{"formula": "orthorhombic CuS", "sg": "Cmcm", "experiment": "CuS (P63/mmc): plasma energy = 4.02 eV (nanostructure, Drude fit)", "xc": "r2SCAN+rVV10, from the Fermi surface", "average unscreened plasma frequency [eV]": 3.45}